SbAsTe4 (P21, no. 4) by r2SCAN+rVV10 → calculated band gap of the free-standing monolayer 0.78 eV
RhPdCd2 (Fm-3m, no. 225) by r2SCAN → V/N 16.5 Å³ per atom
ScNbIn2 (P4/mmm, no. 123) by r2SCAN → heat of formation -0.29 eV per atom
Ag3CoCl8 (P-3) by r2SCAN+U → heat of formation -0.62 eV per atom
celestine (strontium sulfate) by r2SCAN+rVV10 → V/N 12.6 Å³ per atom [observed: volume = 12.83 Å³/atom (diffraction)]
CrV2N3 (R-3m, no. 166), spin-restricted by PBE → V/N 8.4 Å³ per atom
Rh2PtAl4 (P4/mmm, no. 123) by PBE → magnetization M 0.00 μ_B/atom
hexagonal europium hydroxide by r2SCAN+rVV10 → heat of formation -1.89 eV per atom [observed: formation enthalpy = -1332 kJ/mol (298 K)]
Cs2Ag2F5 (P4/mmm, no. 123) by r2SCAN+rVV10 (remark: the magnetic order is undecided) → maximum magnetic moment on an individual atom 0.11 μB, μ0M 0.02 T, magnitude of the spin polarization at the Fermi level 3 %, energy by which FM order is favored over the best competing order 2 meV per magnetic atom
iron cobaltite (Co2FeO4) (Imma, no. 74) by r2SCAN → magnetization M 0.29 μ_B/atom [observed: Co2FeO4 (spinel, Fd-3m): saturation moment per atom = 0.143 μB]
Eu3In2P4 (Pnnm, no. 58) by r2SCAN+rVV10 → heat of formation -1.06 eV per atom
BeMn2O4 (P21/c, no. 14) by r2SCAN+U → calculated energy gap 0.88 eV
copper metasilicate (CuSiO3) (Pmma, no. 51) by vdW-DF3-opt2 → mass density 3.99 g/cm^3, energy relative to the most stable decomposition products 83 meV/atom
HfVMn2 (Fm-3m, no. 225) by PBEsol (remark: the magnetic order is undecided) → magnetization M 0.12 μ_B/atom
cesium telluride (Cs2Te) (Pnma, no. 62) by PBE → mass density 3.98 g/cm^3, energy relative to the most stable decomposition products 17 meV/atom, atomization energy per atom 2.31 eV per atom [observed: density = 4.3 g/cm³ (pycnometric)]
LiFe2F7 (C2/c, no. 15) by r2SCAN+U → V/N 13.5 Å³ per atom